Cd3SeTe2 (No. 156), P3m1 chemical order, 33% hetero-pairs by bond-order (force field) => volume 31.8 Å³ per atom
Mg4SSe3 (No. 160) by revTPSS => volume 25.6 Å³ per atom
LiBr (No. 194) by PET-OMAD-S+D3(BJ) (machine-learned potential) => compression modulus 31 GPa; vs experimental value: LiBr (Fm-3m): bulk modulus 23.8 GPa
Zr2Mo2InTe8 (No. 44), biaxially strained by +1% in the (001) plane by GGA-PBE => DOS within ~0.4 eV of EF 0.359 states/eV per atom, DOS spin polarization near EF -6.02 %, maximum spin magnetic moment on a single atom 0.159 μB, strain energy per atom 1.160 meV atom⁻¹, average in-plane normal stress (+ tensile, − compressive) 0.729 GPa
ZrTaSe2Te2 (No. 187) by rev-vdW-DF2 => volume 25.6 Å³ per atom
LaLuAl2O6 (No. 123) by GGA-PBEsol => CBM effective mass 0.51 m0
SnGeTe4 (No. 164) by LDA (remark: doubtful: it includes the strain energy of another functional's geometry) => E_f -0.05 eV atom⁻¹
HfNbV2O8 (No. 10) by SCAN => magnetization M 0.25 Bohr magnetons per atom
MnTe2 (Pa-3) by LDA (remark: doubtful) => volume 20.0 Å³ per atom; vs experimental value: volume 27.89 Å³/atom (diffraction)
Si3As4 (No. 159), biaxially strained by -2.4% in the (0001) plane by GGA-PBEsol (remark: without LO-TO splitting) => maximum zone-center phonon frequency (no LO-TO splitting) 425 cm-1
beta-MnO2 (P42/mnm), -1% biaxial strain in the (001) plane by r²SCAN => theoretical E_gap 0.37 eV; vs experimental value: unstrained MnO2 (P42/mnm): band gap 0.26 eV (powder)
YLuAl2O6 (No. 121) by GGA-PBE (remark: without LO-TO splitting) => maximum zone-center phonon frequency (no LO-TO splitting) 780 cm-1
Na3NbS4 (No. 215) by SevenNet-l3i5 (machine-learned potential) => Voigt–Reuss–Hill shear modulus 2.09 GPa, E_Hill 5.64 GPa, elastic modulus C11 16.82 GPa, elastic modulus C12 1.13 GPa, elastic modulus C44 0.47 GPa, ν_VRH 0.352
In2GeSnO7 (No. 8) by GGA-PBE => volume 14.4 Å³ per atom
Cu2NBr (C2), on the lattice of Cu2NCl by LDA => ⟨dNN⟩ 1.986 Å, average of the 4 shortest interatomic distances from the Br site 2.431 Å
NaAgBr2 (No. 156), in the unit cell of NaAgCl2 by GGA-PBE => CBM effective mass 0.27 m0